DFT results

Formula & Symmetry & System & experiment & Functional & Result \\
\hline
AgPd2AuSn2 & P-3m1 & Hg substituting for Au, 1 in 6 & - & DFT-PBEsol & lattice constant a 4.659 Å; lattice constant c 5.666 Å; mean distance from the doped site to its 14 nearest neighbours 3.015 Å; change in volume per atom 0.780 % \\
InGaAl2O6 & Cm & - & - & DFT-PBEsol & hole mass (harmonic mean over directions) 0.949 m_e \\
LiAuSn & - & thin (10$\bar{1}$0)-oriented layer, ~8 Å thick, outermost Sn replaced by Sb & - & RPBE & density of states within about 0.2 eV of the Fermi level 0.261 states/eV per atom \\
CoZnTe$_2$ & No. 164 & (10$\bar{1}$0)-oriented surface, 14.5 Å thin film & - & DFT-PBEsol & work function 4.73 eV \\
tantalum(V) oxide (Ta$_2$O$_5$) & No. 59 & - & Ta2O5 (phase not stated): band gap = 3.9 eV & PBE0@PBE & calculated band gap 4.72 eV \\
γ-lithium metaaluminate & - & (001)-oriented surface, 7.9 Å thin film & - & PBEsol+D3 & ionization potential 6.31 eV \\
InGa$_2$AlO$_6$ & No. 8 & neutral In-on-Ga antisite defect (6-fold site), calculated in a cell of 30 atoms & - & HSE06@PBE & calculated widest gap near the Fermi level 3.884 eV; calculated gap between filled and empty levels 3.884 eV \\
alpha-platinum(IV) oxide & No. 164 & two-dimensional crystal, 1 monolayer & PtO2 (P-3m1): band gap = 1.3 eV (film, optical) & DFT (LDA) & calculated band gap 1.65 eV \\